Q: What does GFN1-xTB (tight binding) give for PbSi5C6 [P3m1] (-2.4% biaxial strain in the (0001) plane)?
A: The atomic volume is 11.7 Å³ per atom.

Q: What does GFN1-xTB (tight binding) give for CuPt-ordered Ga2PAs [R3m]?
A: The atomic volume is 23.2 Å³ per atom.

Task: estimate the vdW-DF-cx result for Re2S3Se5W2 [P3m1, No. 156].
Answer: atomic volume 19.2 Å³ per atom

Task: estimate the PBE result for Ag2CuSn [Pm, No. 6].
Answer: atomic volume 17.9 Å³ per atom

Task: estimate the LDA result for CsSrCl3 [Cm].
Answer: atomic volume 33.3 Å³ per atom

Task: estimate the PBE result for Co2FeMnNi4 [Pmm2, No. 25] (-0.5% (010) biaxial strain).
Answer: atomic volume 11.2 Å³ per atom

Task: estimate the PET-OMAD-S (machine-learned potential) result for GaIn2N3 [Imm2, No. 44].
Answer: atomic volume 14.0 Å³ per atom

Measurements on ZrN (Fm-3m) find a volume of 11.99 Å³/atom (diffraction).
Q: What does RPBE give for B1 zirconium nitride?
A: The atomic volume is 12.4 Å³ per atom.